When Dy (P63/mmc) is measured, the volume is 31.52 Å³/atom (diffraction). When alpha-dysprosium is calculated with HSE06, the volume is 33.0 Å³/atom.
When Ba2GdPuO6 (Fm-3m) is calculated with r²SCAN, the volume is 16.8 Å³/atom.
Experiment gives C30H15IN9 (P1) a volume of 12.37 Å³/atom (298 K, diffraction). When C$_{30}$H$_{15}$IN$_{9}$ (No. 1) is calculated with r2SCAN+rVV10, the volume is 11.8 Å³/atom.
When K2N2F (C2/m) is calculated with r²SCAN, the volume is 18.6 Å³/atom.